Computed values

According to GLLB-SC, Ga$_{2}$AlAs$_{3}$ (Imm2) has a hole mass (harmonic mean over directions) of 0.174 m_e.
At the r2SCAN meta-GGA level, tetrataenite (FeNi) shows a density of states within about 0.2 eV of the Fermi level of 0.567 states/eV per atom, a mean Fermi velocity of 5.234 10⁵ m/s, a spin polarisation near the Fermi level of -50.91 % and a largest spin moment on one atom of 2.842 μB. Experimentally, FeNi (alloy, Fm-3m) has an ordered moment of 2.6 μB (for Fe, neutron diffuse scattering).
At the DFT (PBE) level, W2NbS4Se2 (Cm) (remark: doubtful: it includes the strain energy of another functional's geometry) shows a formation energy of -0.8 eV per atom.
At the PBE+D3(BJ) level, KCuH3 (I4/mcm) (remark: doubtful: the cells may differ in a second way, such as a distortion that only some of them made, so their differences needn't come from the stated change; without LO-TO splitting) shows a highest zone-center phonon of 1506 cm⁻¹.
At the PET-OMat-S (machine-learned potential) level, HfZr3Nb2N6 (P3m1) shows an elastic constant C44 of 167.9 GPa.
At the r2SCAN meta-GGA level, ThAu$_{2}$Al$_{2}$ (P4/nmm) (under biaxial strain of +1.5% in the (110) plane) shows a lattice constant a of 4.400 Å, a lattice constant c of 10.57 Å, a density of 11.04 g/cm³, a mean distance to the nearest neighbour of 2.709 Å, a shortest distance from Th to its first shell of neighbours of 3.302 Å and a longest distance from Th to its first shell of neighbours of 3.467 Å.
According to EAM (force field), AlAg (P4/mmm) has a volume of 17 Å³ per atom. Experimentally, AlAg (R-3m) has a volume of 17.18 Å³/atom (diffraction).
According to DFT (PBEsol), WCdMg2O6 (#44) has a volume of 15 Å³ per atom.
According to vdW-DF-cx, Ba$_{2}$SrZr$_{3}$O$_{9}$ (Cmmm) (at 5 gigapascals) has a calculated smallest direct gap of 3.416 eV.
According to r²SCAN+rVV10, Pt$_{2}$Co$_{2}$SiSn$_{3}$ (Pm) has a density of states within about 0.2 eV of the Fermi level of 0.482 states/eV per atom.
At the DFT-LDA level, YSc$_{2}$P$_{3}$ (P4/mmm) shows a formation energy of -1.6 eV per atom.
According to DFT (PBEsol), RhCo (P-6m2) (under biaxial strain of +1% in the (0001) plane) has a calculated band gap of 0.0 eV.
According to DFT (PBE), TiSO$_{5}$ (Pnma) has a volume of 14 Å³ per atom. In experiments on it, the volume is 12.95 Å³/atom (298 K, diffraction).
According to DFT (PBEsol), SnGe3 (P3m1) has a volume of 26 Å³ per atom.
At the DFT (PBE) level, NaO (P-62m) (under biaxial strain of -2.4% in the (11-20) plane) shows a strain normal to the (11-20) plane of 1.343 %.
At the DFT-LDA level, Ga5P2AsSb2 (Cm) (-4.5% uniaxial strain along [001]) (remark: doubtful: the gap is so narrow that the bands may be crossed or inverted) shows a calculated smallest direct gap of 0.273 eV.
According to DFT (PBE), ScCdInO$_{4}$ (R3m) (at 3 gigapascals) has a calculated smallest direct gap of 1.293 eV.
At the RPBE level, a freestanding sheet of PbCl$_{2}$ (uniaxial strain of +0.5% parallel to the shortest primitive vector) shows an energy relative to the unstrained cell of -0.041 meV/atom and a uniaxial stress, positive in tension of 0.086 N/m.
At the vdW-DF-cx level, WSSe (P-6m2) shows a calculated band gap of 0.8 eV. Measurements on WSSe (P3m1) find an optical gap of 1.89 eV (film, 1 layer, 4 K, reflectance contrast and photoluminescence).
At the DFT (PBEsol) level, AgIn (P-6m2) (+2% biaxial strain in the (11-20) plane) shows a density of states within about 0.2 eV of the Fermi level of 0.276 states/eV per atom, a mean Fermi velocity of 11.82 10⁵ m/s and a mean in-plane stress, positive in tension of 0.569 GPa.
According to r2SCAN meta-GGA, NaCl-type TlI has a shear modulus (Hill average) of 6.33 GPa, a Young's modulus (Hill average) of 16.78 GPa, an elastic constant C11 of 39.93 GPa, an elastic constant C12 of 4.14 GPa and an elastic constant C44 of 2.59 GPa.
At the DFT (PBE) level, ordered In$_{0.75}$Ga$_{0.25}$P (P-43m) (under uniaxial strain of -3% in the [110] direction, other dimensions fixed) (remark: without LO-TO splitting) shows a highest zone-center phonon of 331 cm⁻¹.
According to PET-OMat-S (machine-learned potential), ScGaAl$_{2}$N$_{4}$ (P3m1) has a formation energy of -1.2 eV per atom.
At the PBE+U level, CoZnVO$_{4}$ (P4$_{1}$22) shows a magnetic moment of 0.0 μB per atom.
At the PET-MAD-S 1.6 (machine-learned potential) level, InScN2 (I-42d) (remark: without LO-TO splitting) shows a highest zone-center phonon of 597 cm⁻¹.
According to DFT (PBE), NaLaZr$_{2}$O$_{6}$ (I-42m) has a density of 5.298 g/cm³, a mean distance to the nearest neighbour of 2.195 Å, a lattice constant a of 5.736 Å, a lattice constant c of 8.388 Å and a mean distance from the Zr site to its 6 nearest neighbours of 2.102 Å.
According to r2SCAN meta-GGA, NbW$_{3}$Se$_{8}$ (Imm2) (remark: doubtful) has a density of states within about 0.4 eV of the Fermi level of 0.248 states/eV per atom.
According to GW (G₀W₀@PBEsol), argutite (GeO$_{2}$) (at 2.5 gigapascals) has a calculated band gap of 3.9 eV. In the lab, GeO2 (rutile, P42/mnm) at ambient pressure shows a band gap of 4.68 eV.
At the MACE-MPA-0 (machine-learned potential) level, Ga3AsSb2 (I-4m2) (remark: without LO-TO splitting) shows a highest zone-center phonon of 223 cm⁻¹.
According to GFN1-xTB (tight binding), In$_{3}$Ga$_{3}$Al$_{2}$As$_{8}$ (P3m1) (under biaxial strain of +2.4% in the (0001) plane, other dimensions fixed) has an energy relative to the unstrained cell of 10.96 meV/atom and a mean in-plane stress, positive in tension of 2.864 GPa.
At the PET-OMat-S (machine-learned potential) level, ordered Zr$_{0.5}$Hf$_{0.5}$Se$_{2}$ (P-4m2) shows a formation energy of -1.1 eV per atom.
According to rev-vdW-DF2, SnZnO$_{2}$ (P4/nmm) has a lattice constant a of 3.942 Å, a lattice constant c of 8.797 Å, a density of 5.250 g/cm³ and a mean distance to the nearest neighbour of 2.141 Å.